Calculations on LiBr in F-43m with PBE0 yield a calculated VBM–CBM gap of 6.75 eV. As measured, LiBr (NaCl structure, Fm-3m) has a band gap of 7.95 eV.

With AM05, we obtain for GaAl2As3 in I-4m2 a calculated VBM–CBM gap of 1.23 eV.

With HSE06@PBE, we obtain for cubic CsGeBr3 a calculated VBM–CBM gap of 0.78 eV.

Calculations on 1T-LiTiS2 in P-3m1 (+1.6% biaxial strain in the (11-20) plane, other dimensions held) with r2SCAN yield a calculated VBM–CBM gap of 0.00 eV.

Calculations on rhombohedral NaNCO in R3m (pressurized to 2 GPa) with HSE06@PBE yield a calculated VBM–CBM gap of 6.03 eV.

With HSE06, we obtain for rock-salt SrTe a calculated VBM–CBM gap of 2.39 eV. In the lab, it shows a smallest direct gap of 3.6 eV (optical spectroscopy).

With TASK, we obtain for zinc-blende ZnS in F-43m a calculated VBM–CBM gap of 3.91 eV. In experiments on ZnS (F-43m), the band gap is 3.6 eV (sphalerite).

Calculations on trigonal AlBP2 in P3m1 with HSE06@PBE yield a calculated VBM–CBM gap of 1.09 eV.

With PBE, we obtain for B19 MoPt (ε_biax = +0.75% in the (010) plane) a calculated VBM–CBM gap of 0.00 eV.

With HSE06@PBE, we obtain for CaAl2Si2-type BaCd2As2 in P-3m1 a calculated VBM–CBM gap of 0.93 eV. Experimentally, it has a band gap of 0.4 eV (CaAl2Si2-type trigonal, ceramic, four-probe electrical resistivity versus temperature).

With HSE06, we obtain for rhombohedral RbLaS2 in R-3m (same cell size and shape as KLaS2) a calculated VBM–CBM gap of 3.26 eV. Experiment gives RbLaS2 (R-3m) a band gap of 3.84 eV (doped, band edge in photoluminescence excitation).

Calculations on ZnO (pressurized to 5 GPa) with GW (G0W0 from PBE) yield a calculated VBM–CBM gap of 1.88 eV. As measured, ZnO (P63mc) at ambient pressure has a band gap of 3.37 eV (300 K).